DFT results

## TlHfH2Cl8 (C2/m)
r2SCAN+rVV10 results
mean atomic volume: 24.7 Å^3/atom

## Pa4CmO10 (R-3m)
r2SCAN results
mean atomic volume: 13.6 Å^3/atom

## CoHoB5O10 (P2_1/c, No. 14)
r2SCAN+U results
mean atomic volume: 8.8 Å^3/atom
expt.: volume 8.87 Å³/atom (diffraction)

## ScTiZn2 (P4/mmm)
r2SCAN results
mean atomic volume: 16.9 Å^3/atom

## intermetallic Y4CuZn (P4/mmm, No. 123)
r2SCAN results
mean atomic volume: 25.7 Å^3/atom

## Ni2TeS (I-42d)
r2SCAN results
mean atomic volume: 18.0 Å^3/atom

## Na2TbYSe4 (sodium terbium yttrium selenide) (P2/m, No. 10)
r2SCAN+rVV10 results
mean atomic volume: 25.2 Å^3/atom

## CdBrCl (R3m, No. 160)
r2SCAN+rVV10 results
mean atomic volume: 26.7 Å^3/atom